Simulation summary

With r²SCAN, we obtain for the neutral point defect Va_Al in Al1 N2 Ni6 Tl1 [P4/mmm] (40-atom cell) a near-Fermi-level density of states (DOS, window half-width ≈ 0.4 eV) of 0.524 states/eV per atom.
Calculations on KI [Fm-3m] with SevenNet-0 (machine-learned potential) yield a formation enthalpy of -1.62 eV atom⁻¹. As measured, KI (Fm-3m) has a formation enthalpy of -78.3 kcal/mol (NaCl type, 298 K).
With HSE06@PBE, we obtain for Al1 Bi1 O3 [C2/m] a calculated E_g (direct) of 2.537 eV.
Calculations on Na2 Pt1(101̄0) surface [P6₃/mmc] (8.5 Å film) with GGA-PBE (remark: doubtful: it includes the strain energy of another functional's geometry) yield a γ_surf of 0.30 J m-2.
With DFT-LDA, we obtain for Bi1 Sb3 Se2 Te4 [R3m] a formation enthalpy of -0.16 eV atom⁻¹.
With GGA-PBEsol, we obtain for Ag1 Sn2(110) surface [I4/mmm] (9.1 Å film) (remark: doubtful) a near-Fermi-level density of states (DOS, window half-width ≈ 0.2 eV) of 0.525 states/eV per atom.
With GGA-PBE, we obtain for the point defect N_As (site 2 of 2) in As4 Ga7 Sb3 [R3] (1 in 8) a lattice constant a of 10.96 Å, a unit-cell edge length c of 10.15 Å, an average bond length at the dopant site (4 nearest neighbors) of 2.073 Å and a volumetric strain based on volume per atom of -4.839 %.
Calculations on rocksalt CdS with HSE yield a calculated electronic band gap of 1.24 eV. Experimentally, CdS (P63mc) has a band gap of 2.42 eV.
With GGA-PBE, we obtain for Sn2GeSi [R3m] (remark: doubtful: it includes the strain energy of another functional's geometry) a formation enthalpy of 0.11 eV atom⁻¹.
Calculations on ordered Mg₀.₅Cd₀.₅In₂O₄ [F4̄3m] with r²SCAN yield an electron effective mass m* of 0.24 m_0.
Calculations on the neutral point defect Va_Y in C14 Mg₂Y (36-atom cell, Y-rich) with MACE-MPA-0 (machine-learned potential) yield a defect formation energy of 1.82 eV.
With GGA-PBEsol, we obtain for C1 N2 Nb3(010) surface [Amm2] (18.3 Å film) a WF of 4.16 eV.
With MACE-MPA-0 (machine-learned potential), we obtain for Mn1 P2 V1 [Pmn2₁] a mean atomic volume of 12.7 Å³/atom.
Calculations on the point defect As_S in ordered MgS₀.₂₅Se₀.₇₅ [Pm] (1 in 4) with SevenNet-l3i5 (machine-learned potential) yield a substitution energy E_sub of 2.25 eV.
With GGA-PBEsol, we obtain for vacancy-ordered double perovskite Cs₂WCl₆ (remark: doubtful) a near-Fermi-level density of states (DOS, window half-width ≈ 0.4 eV) of 0.790 states/eV per atom.
With rev-vdW-DF2, we obtain for a sheet of W3Se5S (remark: doubtful: the cell and its end members may not have kept one structure) an enthalpy of mixing from the two-dimensional end members WS₂ and WSe₂ of the same structure type of 0.261 meV/atom.
Calculations on B2 MnPd(110) surface (4.3 Å film) with GGA-PBEsol (remark: not the ground state) yield a magnetic moment of 2.31 μB per atom.
Calculations on ordered InP₀.₆As₀.₄(112̄0) surface [R3m] (6.4 Å film) with GGA-PBE yield a calculated electronic band gap of 0.66 eV. When InP0.6As0.4 (alloy, F-43m) is measured, the band gap is 0.93 eV (film, 4 K, photoluminescence).
Calculations on Cr [Im-3m] with GGA-PBEsol yield a near-Fermi-level density of states (DOS, window half-width ≈ 0.2 eV) of 0.687 states/eV per atom and an average electron speed at the Fermi level of 5.375 10⁵ m/s.
Calculations on a 2D sheet of ordered W₀.₅Mo₀.₅Se₂ [Pmmn] (5 layers) with PBE+D3(BJ) yield an ionization potential (IP) of 4.87 eV.
With GGA-PBE, we obtain for the (100) surface of GeSe2 [Fdd2] (12.7 Å film) a γ_surf of 0.25 J m-2.
Calculations on the neutral point defect Va_O (next to 3 Ga and 1 Mg) in inverse spinel MgGa₂O₄ [Imma] (28-atom cell, from the pure elements) with GGA-PBE (remark: doubtful: it includes the strain energy of another functional's geometry) yield a defect formation energy of 4.66 eV.
Calculations on C1 Ge1 Si2 [R3m] with PBEsol+D3 yield a near-Fermi-level density of states (DOS, window half-width ≈ 0.4 eV) of 0.206 states/eV per atom.
With HSE06@PBE, we obtain for a sheet of SO6I2 [C2/c] (1 layer) a calculated E_g (direct) of 3.490 eV.